| formula | symmetry | system | method | remark | volume [Å³/atom] | lab value |
|---|---|---|---|---|---|---|
| Zn3Sb2 | C2/m, #12 | +2.4% biaxial strain in the (010) plane | DFT-LDA | - | 23.9 | - |
| MgLaNi2Al2 | P-3m1, #164 | - | MACE-MPA-0 (machine-learned potential) | - | 18.6 | - |
| beta-Zn2P2O7 | C2/m | - | r²SCAN | - | 10.7 | Zn2P2O7 (C2/c): volume 11.02 Å³/atom (350 K, diffraction) |
| MnVSe3 | P21/m | - | rVV10 | - | 20.2 | - |
| C12H8AgN5O3 | C2, #5 | at 3 GPa | r2SCAN+D3(BJ) | - | 9.3 | C12H8AgN5O3 (C2) at ambient pressure: volume 11.46 Å³/atom (293 K, diffraction) |
| C12H12Cl4AuN2 | P-1 | at 1.5 GPa | rVV10 | - | 10.9 | - |
| CGeSi3 | Imm2, #44 | - | GGA-PBEsol | - | 15.8 | - |
| TiPtNi2Si4 | Pm | - | MACE-MPA-0 (machine-learned potential) | doubtful: it relaxed to a cell whose proportions differ from the given one's by over 8% | 13.8 | - |
| NaAu3ZrTe4 | P-42m, #111 | - | r²SCAN | - | 30.6 | - |
| KAuPSe3 | C2/m, #12 | - | HSE | - | 28.7 | - |
| CoMn3 | P4/nmm | - | DFT-LDA | - | 9.9 | - |
| Ti5Si | Cmmm, #65 | at 5 GPa | r²SCAN | - | 15.6 | - |
| C6H4ClNO2 | P1, #1 | - | PET-OMat-S+D3(BJ) (machine-learned potential) | - | 10.9 | volume 11.08 Å³/atom (90 K, diffraction) |
| HfTiP | P-62m | -1% uniaxial strain along [11-20] | PET-MAD-S 1.6 (machine-learned potential) | - | 16.0 | - |
| In2Ga2Al2AsN5 | C2, #5 | - | PET-MAD-S 1.6 (machine-learned potential) | - | 13.9 | - |
| LuBiC3N6 | R3 | - | HSE | - | 16.4 | - |
| U2Fe2Ga | P4/mbm, #127 | - | DFT-LDA | - | 15.5 | - |
| Ag6SnSO8 | I41/amd, #141 | +1% biaxial strain in the (110) plane | r²SCAN | - | 14.7 | - |
| Cu2Ni2TeO6 | C2/m | - | r²SCAN | - | 11.1 | - |
| RbNa2ReO4 | I-4 | - | GGA-PBEsol | - | 16.7 | - |
| Pb2SiO4 | Pnma | at 7.5 GPa | GGA-PBEsol | - | 13.5 | Pb2SiO4 (C2) at ambient pressure: volume 16.01 Å³/atom (diffraction) |
| 21R-SiC | - | - | PET-OMat-S+D3(BJ) (machine-learned potential) | - | 10.3 | SiC (P3m1): volume 10.33 Å³/atom (diffraction) |
| Cs2CeI6 | P-3m1, #164 | - | GGA-PBEsol | - | 44.5 | - |
| Mn2FePtPd2 | P4mm, #99 | - | r2SCAN+rVV10 | not the ground state | 14.5 | - |
| Li2Ga2Se3Te | C2 | - | r²SCAN | - | 25.0 | - |
| WCoPt2 | I4/mmm, #139 | no spin | GGA-PBEsol | - | 13.8 | - |
| ordered CuIn0.25Ga0.25Al0.5S2 | Amm2, #38 | - | r²SCAN | - | 19.0 | - |
| In5AuSb6 | C222, #21 | - | GGA-PBEsol | - | 33.6 | - |
| In5AlAs2P4 | P1, #1 | +1% biaxial strain in the (010) plane | PET-OMAD-S+D3(BJ) (machine-learned potential) | - | 24.9 | - |
| In4N3P | Cm, #8 | +0.8% biaxial strain in the (001) plane | GGA-PBEsol | - | 17.7 | - |
| C6H6N2OS2 | P21, #4 | at 2 GPa | vdW-DF | - | 10.9 | C6H6N2OS2 (P21) at ambient pressure: volume 11.79 Å³/atom (203 K, diffraction) |
| NpCr2Ge2 | I4/mmm, #139 | - | GGA-PBEsol | - | 16.5 | - |